Calculated properties

| compound | space group | system | experiment | functional | remark | result |
|---|---|---|---|---|---|---|
| GeHf₂ | I4/mcm | ε_biax = +1.2% in the (001) plane | - | PET-OMAD-S (machine-learned potential) | - | V/N 19.1 Å3/atom |
| ZnO | F-43m | - | band gap 3.27 eV (zinc blende) | HSE06 hybrid DFT | - | theoretical lowest direct bandgap 2.385 eV |
| AuGeSc | F4̄3m | - | - | DFT (PBEsol) | without LO-TO splitting | ω_max(Γ) 230 cm^-1 |
| zincblende AlP | F4̄3m | ε_biax = +3% in the (001) plane | unstrained AlP (F-43m): smallest direct gap 3.62 eV (experimental value from Madelung's handbook) | GW (G₀W₀@PBE) | - | theoretical lowest direct bandgap 3.750 eV |
| Al₂TaTi | I4/mmm | - | - | DFT (PBEsol) | - | density of states N(E) averaged over approximately EF ± 0.2 eV 0.618 states/eV per atom; Fermi-surface average of vF 4.401 10⁵ m/s; G_VRH 73.48 GPa; E_Hill 188.4 GPa; elastic stiffness constant C11 188.5 GPa; elastic stiffness constant C12 143.1 GPa |
| GaN₂Y | P4̄m2 | - | - | LAK | - | min. optical phonon freq. at Γ (imag. as negative) 177.2 cm^-1 |
| zincblende CTi | F4̄3m | - | - | PBEsol on HSE06 bands+SOC | doubtful | spherically averaged electron mobility μn (300 K) 330.4 cm²/(V s) |
| INSr₂ | R3̄m | - | - | HSE06@PBE | - | theoretical bandgap energy 2.98 eV |
| double perovskite Cl₆Cs₂NaY | - | - | - | r2SCAN meta-GGA | - | theoretical lowest direct bandgap 5.653 eV |
| ordered LiAl₀.₅Ga₀.₅Te₂ | I4̄ | - | - | r2SCAN meta-GGA | - | orientationally averaged effective hole mass (harmonic average) 0.416 m_e |
| BN | F-43m | -3% uniaxial strain along [110], other dimensions held | - | non-SCC DFTB (tight binding) | - | E_strain 13.32 meV/atom; axial stress under uniaxial loading (tensile positive) -23.60 GPa |
| Cd2SSe | P-4m2 | -1.6% biaxial strain in the (001) plane | - | Stillinger-Weber (force field) | - | E_strain 4.554 meV/atom; average in-plane stress (tensile positive) -1.770 GPa |
| AgAl₂Ti | I4̄m2 | - | - | DFT (PBE) | - | ΔHf -0.16 eV/atom |
| AlAsNSb | R3m | - | - | DFT (PBEsol) | without LO-TO splitting | ω_max(Γ) 676 cm^-1 |
| ordered Mg₀.₅Zn₀.₅O | P3m1 | +4.5% axial strain in the [0001] direction | - | DFT (PBEsol) | doubtful | orientationally averaged effective hole mass (harmonic average) 0.750 m_e |
| Mg₂Si | Fm3̄m | - | smallest direct gap 2.17 eV | rSCAN | - | theoretical lowest direct bandgap 2.461 eV |